Calculated properties

DFT-HSE06 run on zircon-type LuVO4 finished: computed bandgap = 4.59 eV; vs lab value: band gap = 3.79 eV (normal-incidence reflectance maximum)
rev-vdW-DF2 run on TmHO (Pnma) finished: E_form = -2.45 eV per atom
DFT-PBEsol run on PdPtCdSn (Cmcm, no. 63) finished: crystallographic density D_x = 12.48 g/cm^3, formation energy with respect to competing phases = 62 meV/atom, electronic density of states at the Fermi level N(E_F) = 0.30 per eV per atom
DFT-r2SCAN run on Sc2Mg3Sn3 (P63/mcm), (30-34) surface finished: work function φ = 4.05 eV
the study of doping limits (r2SCAN, against HSE06's band edges) run on NaCuHfSe3 (P21/m) finished: E_pin(p-type) − E_VBM = -0.62 eV, n-type doping limit (E_CBM − E_F) = 0.22 eV
derived from HSE06, and from the study of self-trapping (r2SCAN, with the carrier's self-interaction removed), with any spin-orbit correction run on NaInGeO4 (Pnma, no. 62) finished: computed separation of the self-trapped hole level from the CBM (any SOC correction included in the gap) = 2.26 eV
DFT-r2SCAN run on Nb3Fe3Al2 (R-3m) finished: crystallographic density D_x = 7.10 g/cm^3, formation energy with respect to competing phases = 48 meV/atom, cohesive energy (E_coh) = 5.27 eV per atom, electronic density of states at the Fermi level N(E_F) = 0.71 per eV per atom
DFT-r2SCAN run on Zn15Hf16OsO48 (P1, no. 1) finished: volume per atom = 11.6 Å^3/atom